C4H5CdClN2O3 (P2_1/c, No. 14) | HSE06 | calculated minimum direct band gap 5.35 eV | calculated band gap including spin-orbit coupling 5.35 eV
BaLa2WO7 (P2_1/c, No. 14) | HSE06 | calculated minimum direct band gap 4.46 eV | calculated band gap including spin-orbit coupling 4.39 eV | calculated minimum direct band gap with spin-orbit coupling 4.41 eV
Cs2Se5 (C2/m, No. 12) | HSE06 | calculated minimum direct band gap 1.65 eV | calculated band gap including spin-orbit coupling 1.60 eV
TlPmMgBr6 (P-31c) | HSE06 (remark: 4f levels left out) | calculated minimum direct band gap 4.29 eV | calculated band gap including spin-orbit coupling 4.22 eV | calculated minimum direct band gap with spin-orbit coupling 4.22 eV
SrTl2Po2 (R-3m) | HSE06 | calculated minimum direct band gap 1.75 eV | calculated band gap including spin-orbit coupling 0.75 eV | calculated minimum direct band gap with spin-orbit coupling 0.82 eV
Rb2GeP2 (Ibam, No. 72) | HSE06 | calculated minimum direct band gap 2.25 eV | calculated band gap including spin-orbit coupling 1.92 eV
Ca4Ta2O9 (P6_3/m, No. 176) | HSE06 | calculated minimum direct band gap 6.28 eV | calculated band gap including spin-orbit coupling 6.13 eV | calculated minimum direct band gap with spin-orbit coupling 6.23 eV
Er7C2NI12 (P-1, No. 2) | r2SCAN+rVV10 (remark: 4f levels left out) | calculated minimum direct band gap 1.37 eV | calculated band gap including spin-orbit coupling 1.35 eV | calculated minimum direct band gap with spin-orbit coupling 1.36 eV
Fr3Am2Cl8 (P-1) | HSE06 | calculated minimum direct band gap 0.15 eV
CsAuSe2 (P4/mbm, No. 127) | HSE06 | calculated minimum direct band gap 2.10 eV | calculated band gap including spin-orbit coupling 1.71 eV | calculated minimum direct band gap with spin-orbit coupling 2.07 eV
C16H18N2O3 (P2_1, No. 4) | HSE06 | calculated minimum direct band gap 4.27 eV | calculated band gap including spin-orbit coupling 4.27 eV
PbSeO4 (I41/a) | HSE06 | calculated minimum direct band gap 4.67 eV | calculated band gap including spin-orbit coupling 4.19 eV | calculated minimum direct band gap with spin-orbit coupling 4.37 eV; vs experiment: PbSeO4 (P21/c): band gap = 4.3 eV (powder, diffuse reflectance)